B2 RhHf by BEEF-vdW → lattice constant a 3.278 angstrom; vs measured: a = 3.227 Å (diffraction)
Cu₂PbO₂ (C2/c) by HSE06+D3 → lattice constant a 8.112 angstrom, lattice constant b 8.121 angstrom, unit-cell parameter c 5.993 angstrom, crystallographic angle β 133.17 deg; vs measured: a = 8.223, b = 8.289, c = 6.015 Å (diffraction, on the paper's own axes)
α-lithium iridate by LAK → lattice constant a 5.101 angstrom, lattice constant b 8.991 angstrom, unit-cell parameter c 5.130 angstrom, crystallographic angle β 108.80 deg; vs measured: a = 5.175, b = 8.936, c = 5.119 Å (single crystal, 295 K, single-crystal X-ray diffraction, on the paper's own axes)
spinel CdCr2Se4 (Fd-3m) by PBE+D3 (remark: D3 may have made this false) → lattice constant a 10.699 angstrom; vs measured: a = 10.721 Å (spinel)